crystal & symmetry & case & theory & atomic volume [Å3/atom] & experiment \\
\hline
wurtzite SiGe & - & - & RPBE & 22.6 & - \\
GaTbAs & P-6m2, #187 & - & PBEsol & 20.8 & - \\
NbFeCaPbO6 & F-43m, #216 & - & PBE & 12.8 & - \\
HgSiN2 & P3m1, #156 & biaxial ε_∥ = -2.4%, (11-20) plane & PBE & 12.4 & - \\
CoNiGe2 & Pmn21 & +2% biaxial strain in the (001) plane & PBE & 13.7 & - \\
LaZn & Pm-3m & - & WC & 25.2 & volume 26.37 Å³/atom (diffraction) \\
SnSiC2 & R3m, #160 & - & PBEsol & 13.1 & - \\
ZnCdO2 & Cm, #8 & ordered P1 structure with 54% unlike-atom pairs & r²SCAN & 14.0 & - \\
NbTi2N3 & Immm, #71 & - & PET-MAD-S 1.6 (machine-learned potential) & 9.9 & - \\
B2 WMo & Pm-3m & +0.75% biaxial strain in the (001) plane & PBE+rVV10L & 16.0 & - \\
TaSi4C5 & P3m1 & - & PET-OMat-S (machine-learned potential) & 11.2 & - \\
SnCoCu2Se4 & I-42m, #121 & biaxial ε_∥ = +1.2%, (110) plane & PBEsol & 22.1 & unstrained SnCoCu2Se4 (I-42m): volume 22.72 Å³/atom (diffraction) \\
LuScSi2O7 & C2/c & C2 order with 33% unlike pairs & r²SCAN & 12.1 & - \\
VFeO4-II & - & - & PBEsol & 11.7 & volume 11.86 Å³/atom (diffraction) \\
Cu3Au-type Pt3Cd & - & - & r²SCAN+rVV10 & 16.0 & - \\
WTiO4 & Pc, #7 & - & PBE & 10.3 & - \\